{"formula": "Ru2PSb", "sg": "Pmn2_1", "xc": "PET-OMAD-S (machine-learned potential)", "cell volume per atom [Å^3/atom]": 15.3}
{"formula": "Li2SnN2", "sg": "P-3m1", "case": "(11-20) surface plane, thickness t = 8.1 Å", "xc": "DFT (PBEsol)", "average nearest-neighbor distance [Å]": 2.058, "z_max − z_min of the slab's atomic positions [Å]": 6.888, "shortest interatomic contact [Å]": 1.982}
{"formula": "SrNbRu2Si2", "sg": "P4mm", "case": "Bi substitutional on Si (site 2 of 2), 25% Bi-doped", "xc": "LAK", "mean density of states in a window of roughly ±0.4 eV centred on EF [states/eV per atom]": 0.462}
{"formula": "Sb4Se3Te3", "sg": "Cm", "xc": "PBE+D3(BJ)", "mean spacing of neighbouring layers [Å]": 9.667}
{"formula": "InGa2N3", "sg": "Imm2", "case": "(010) surface, 20.0 Å film", "xc": "DFT (PBEsol)", "conduction band minimum below the vacuum level [eV]": 5.16}
{"formula": "H2MgO2", "case": "sheet", "xc": "DFT (PBEsol)", "ionization potential [eV]": 4.47}
{"formula": "MnBi2Te4", "case": "neutral Mn-on-Bi antisite in a sheet, 28-atom cell, from the pure elements", "xc": "DFT (PBEsol)", "formation enthalpy [eV]": 0.79}
{"formula": "L12-ordered CoPd3", "xc": "MEAM (force field)", "cell volume per atom [Å^3/atom]": 13.6}
{"formula": "W2MoSi6", "sg": "C2/m", "xc": "PET-MAD-S 1.6 (machine-learned potential)", "minimum optical phonon frequency ω_min at the Γ point (imaginary modes negative) [cm-1]": 128.7}
{"formula": "LaScTa2O8", "sg": "C222", "xc": "WC", "theoretical energy gap [eV]": 2.35}
{"formula": "Ta3Nb2Si2C3", "sg": "Imm2", "xc": "DFT (PBEsol)", "theoretical density [g cm⁻³]": 10.31, "average nearest-neighbor distance [Å]": 2.273, "cell length a [Å]": 3.225, "unit cell dimension b [Å]": 4.839, "c-axis lattice parameter [Å]": 16.94, "mean interatomic distance between carbon and its 6 nearest neighbouring atoms [Å]": 2.318}
{"formula": "molybdenum", "sg": "Im-3m", "case": "(001) surface plane, thickness t = 9.5 Å", "xc": "DFT-LDA", "mean density of states in a window of roughly ±0.2 eV centred on EF [states/eV per atom]": 0.974}
{"formula": "Hf3Se5S", "sg": "P31m", "xc": "MS2", "remark": "doubtful: it includes the strain energy of another functional's geometry", "mixing enthalpy with respect to P-3m1 HfSe2 and P-3m1 HfS2 [meV per atom]": 0.865}
{"formula": "ZrTiCu2", "sg": "P4/mmm", "case": "(110) surface plane, thickness t = 6.7 Å", "xc": "DFT (PBE)", "mean density of states in a window of roughly ±0.2 eV centred on EF [states/eV per atom]": 1.345, "electron spin polarization in an energy window around EF [%]": 6.32, "max. atomic spin moment ms [Bohr magnetons]": 0.523}
{"formula": "CrB-type nickel monoboride", "case": "neutral interstitial H, supercell size: 24 atoms, chemical potential limit: B-rich", "xc": "r2SCAN meta-GGA", "remark": "doubtful: it includes the strain energy of another functional's geometry", "formation enthalpy [eV]": 1.44}
{"formula": "SnGeO4", "sg": "P-42_1m", "case": "(100) surface plane, thickness t = 9.2 Å", "xc": "DFT (PBEsol)", "conduction band minimum below the vacuum level [eV]": 6.35}
{"formula": "Ge2SSe", "sg": "Pmn2_1", "case": "As substitutional on S, 25% As-doped", "xc": "rev-vdW-DF2", "theoretical largest energy gap near the Fermi level [eV]": 0.701, "theoretical HOMO-LUMO energy gap ΔEHL [eV]": 0.000, "expt.": "undoped Ge2SSe (alloy, Pnma): band gap = 1.28 eV (optical absorption)"}
{"formula": "CrSeTe", "sg": "P3m1", "case": "two-dimensional crystal, 1 ML", "xc": "vdW-DF-cx", "magnetic moment per atom [μ_B/atom]": 0.79}
{"formula": "GeTiO4", "sg": "P-42_1m", "case": "Sc substitutional on Ti, 1 out of 4", "xc": "DFT (PBE)", "energy of substitution [eV]": 1.09}
{"formula": "NiAs", "case": "(11-20) film, about 7 Å thick", "xc": "DFT (PBEsol)", "cell length a [Å]": 4.956, "unit cell dimension b [Å]": 6.246, "average nearest-neighbor distance [Å]": 2.332, "thickness excluding van der Waals radii [Å]": 5.524}
{"formula": "lithium oxide", "sg": "Fm-3m", "case": "(111) surface plane, thickness t = 5.3 Å", "xc": "DFT (PBEsol)", "ionization potential [eV]": 3.91}
{"formula": "Zn3STe2", "sg": "I-4m2", "case": "(100) surface plane, thickness t = 6.3 Å", "xc": "DFT (PBE)", "surface energy γ [J/m²]": 0.28}
{"formula": "YNi2Si2", "sg": "I4/mmm", "case": "(100) surface plane, thickness t = 6.0 Å", "xc": "r2SCAN meta-GGA", "mean density of states in a window of roughly ±0.2 eV centred on EF [states/eV per atom]": 0.630}
{"formula": "lead bromide", "sg": "R-3m", "case": "two-dimensional crystal, 3-layer", "xc": "HSE06 hybrid DFT", "theoretical energy gap [eV]": 3.50, "expt.": "bulk PbBr2 (Pnma): band gap = 4.1 eV (8 K, two-photon excitation spectroscopy)"}
{"formula": "NbSSe", "sg": "R3m", "case": "two-dimensional crystal, 4-layer", "xc": "PBE+D3(BJ)", "cleavage energy Ecl [J/m²]": 0.62}
{"formula": "NaPt2Se3", "sg": "P63mc", "xc": "DFT (PBEsol)", "cell length a [Å]": 7.411, "c-axis lattice parameter [Å]": 11.36, "expt.": "a = 7.346, c = 11.618 Å"}
{"formula": "KNaTaAsO6", "sg": "F-43m", "xc": "DFT (PBE)", "remark": "doubtful", "orientationally averaged effective hole mass (harmonic average) [m_0]": 1.453}
{"formula": "vanadium disulfide", "sg": "P-3m1", "xc": "PBE+D3(BJ)", "cell volume per atom [Å^3/atom]": 15.9}
{"formula": "InAlGaAs3", "sg": "C2221", "xc": "DFT (PBEsol)", "mean interatomic distance between aluminum and its 4 nearest neighbouring atoms [Å]": 2.471}
{"formula": "gold", "sg": "Im-3m", "case": "(110) surface plane, thickness t = 9.2 Å", "xc": "DFT (PBEsol)", "surface energy γ [J/m²]": 1.09, "expt.": "Au (Fm-3m): mean surface energy = 1.4 J/m² (solid-vapor)"}
{"formula": "tin disulfide", "case": "neutral S-on-Sn antisite in a sheet, supercell size: 36 atoms, chemical potential limit: Sn-rich", "xc": "PET-OMat-S (machine-learned potential)", "formation enthalpy [eV]": 3.62}
{"formula": "ScSi2NbO8", "sg": "I-4m2", "case": "Ta substituting for Nb, 1 in 4", "xc": "r2SCAN meta-GGA", "cell length a [Å]": 6.495, "c-axis lattice parameter [Å]": 5.921, "average distance from the impurity site to the 8 nearest atoms [Å]": 2.115, "volume change per atom [%]": -0.026}